Calculated properties

- Zr4N2O5 [I4cm, no. 108]: rev-vdW-DF2 calculated smallest direct gap 2.495 eV
- Mg2HgS2Te [Cmc2_1, no. 36]: GGA-PBEsol energy of formation -0.88 eV/atom
- KV2S2O [P4/mmm], +0.8% biaxial strain in the (001) plane: GGA-PBEsol volume 17.4 Å³/atom
- FePt6Zn [P4/mmm, no. 123]: rSCAN density of states within about 0.2 eV of the Fermi level 0.698 states/eV per atom, spin polarisation near the Fermi level 7.52 %, largest spin moment on one atom 3.460 μB
- BiVO4 [Cmcm]: optPBE-vdW energy of formation -2.14 eV/atom
- PtS2 [P63mc]: rev-vdW-DF2 volume 19.2 Å³/atom; vs measured: PtS2 (P-3m1): volume = 18.26 Å³/atom (diffraction)
- vacancy-ordered double perovskite Rb2TeCl6 [Fm-3m]: r²SCAN0 calculated smallest direct gap 4.484 eV
- HfZr3STe7 [P3m1, no. 156], +1.6% biaxial strain in (0001), no Poisson relaxation: MVS density of states within about 0.4 eV of the Fermi level 0.146 states/eV per atom
- Cd5ZnS3Se3 [P3m1, no. 156], -2.25% biaxial strain in (10-10), no Poisson relaxation: HSE06@PBE calculated smallest direct gap 1.609 eV
- CsRbLa2O4 [P-6m2], -1% uniaxial strain along [1-100]: DFT-LDA energy relative to the unstrained cell 0.827 meV/atom, uniaxial stress, positive in tension -1.330 GPa
- Cu6Ga [R-3m, no. 166]: r²SCAN+SOC volume 11.9 Å³/atom
- RhCu5 [P4/mmm, no. 123]: LAK density of states within about 0.2 eV of the Fermi level 0.616 states/eV per atom
- Zr2TiWSi4 [Pm]: rev-vdW-DF2 density of states within about 0.2 eV of the Fermi level 0.548 states/eV per atom
- MgB2Se4 [I4/m, no. 87], at the lattice parameters of MgB2S4: SevenNet-l3i5 (machine-learned potential) elastic constant C44 43.02 GPa, Poisson's ratio (Hill average) 0.353, longitudinal speed of sound in a polycrystal 4.518 km/s, transverse speed of sound in a polycrystal 2.152 km/s, elastic Debye temperature 278.6 K
- Zr2Ni4GaSb [P-3m1, no. 164], -2% axial strain in the [1-100] direction: GGA-PBEsol calculated band gap 0.00 eV
- ordered FeS0.25Te0.75 [P4mm, no. 99], (001) biaxial strain, ε = +3%: rev-vdW-DF2 net moment 0.50 μB/atom
- BiSe2 [P-1], at 1 GPa: r²SCAN+D3(BJ) volume 28.3 Å³/atom
- Zr3Co2Ga3 [P-62m], +4.5% shear strain between [1-100] and [0001]: CHGNet 0.3.0 (machine-learned potential) energy relative to the unstrained cell 1.729 meV/atom, shear stress 0.745 GPa
- CaLaCu2Pb2 [P-3m1, no. 164]: HSE calculated band gap 0.00 eV
- In8P4As3Sb [P3m1]: GFN1-xTB (tight binding) volume 27.9 Å³/atom
- Ag2HgSnSe4 [Pmn2_1, no. 31], -2% axial strain in the [001] direction: r²SCAN volume 28.0 Å³/atom; vs measured: unstrained Ag2HgSnSe4 (Pmn21): volume = 27.13 Å³/atom (diffraction)
- ZrCoSi [Pnma, no. 62], +2.4% biaxial strain in (010), no Poisson relaxation: rev-vdW-DF2 density of states within about 0.4 eV of the Fermi level 0.737 states/eV per atom
- ScMn3Pd12 [P4/mmm, no. 123]: rMS-RPBEl density of states within about 0.4 eV of the Fermi level 0.781 states/eV per atom, spin polarisation near the Fermi level -4.19 %, largest spin moment on one atom 4.043 μB
- Mn5CoPd3Pt [P4mm]: GGA-PBEsol calculated band gap 0.00 eV
- GaAlSb2 [Pmm2]: DFT-LDA (remark: doubtful: it includes the strain energy of another functional's geometry) energy of formation -0.14 eV/atom
- LiY2Cu2 [P4/mbm, no. 127], 8 GPa: r²SCAN change in volume -10.77 %
- Mo3Ag [Pm-3n, no. 223]: GGA-PBEsol volume 15.5 Å³/atom
- Ba2SrCaS4 [P2/m, no. 10]: HSE calculated band gap 3.14 eV
- ZrTa2Fe3 [P4/mmm, no. 123], opposite spins on successive (100) layers: TM density of states within about 0.4 eV of the Fermi level 0.761 states/eV per atom, largest spin moment on one atom 1.082 μB
- CaTiIrAl [F-43m]: N12 (remark: doubtful) mean electronic relative permittivity 26.05, long-wavelength refractive index (mean over directions) 5.104
- ZrCrSb [Pnma, no. 62], +1.6% axial strain in the [010] direction: TM largest spin moment on one atom 3.022 μB
- WMnFeGa [P-42m, no. 111]: AM05 volume 12.2 Å³/atom